## GeBiSbTe4, 2D form
hybrid DFT (HSE06) results
theoretical bandgap: 0.7 eV

## Ge7C (#156), +1.6% biaxial strain in the (0001) plane
DFT-PBE results
remark: doubtful: the k-mesh, or the interpolation on it, may be too coarse
density of states within about 0.2 eV of the Fermi energy: 0.090 states/eV per atom

## Ge3ZrSn2O9 (#164)
DFT-PBE results
ΔEf: -1.4 eV atom⁻¹

## CuCdVO4 (Cmcm)
PBE+U results
mean atomic volume: 13 A^3/atom
experiment: volume = 12.72 Å³/atom (diffraction)